First-principles data

YInSe3 (R3c) by PBEsol => unit cell dimension a 7.043 Å, c lattice constant 18.71 Å, density ρ 5.463 g/cm^3, average nearest-neighbor distance 2.708 Å, shortest interatomic distance d_min 2.683 Å
Hg2SeTe (No. 115), substitutional Br on the Se site (Br_Se), 1 out of 8 by r²SCAN => unit cell dimension a 4.567 Å, c lattice constant 12.70 Å, avg. dopant–NN distance (4 neighbors) 3.065 Å, change in cell volume per atom 2.100 %
Li2CaHfF8 (No. 82) by HSE06 => unit cell dimension a 5.116 Å, c lattice constant 10.55 Å; vs expt.: a = 5.106, c = 10.525 Å (diffraction)
tantalum tetratelluride (No. 15), substitutional Ag on the Ta site (Ag_Ta), 1 out of 6 by r²SCAN => unit cell dimension a 9.693 Å, lattice constant b 9.490 Å, c lattice constant 7.224 Å, avg. dopant–NN distance (8 neighbors) 3.210 Å, change in cell volume per atom 8.435 %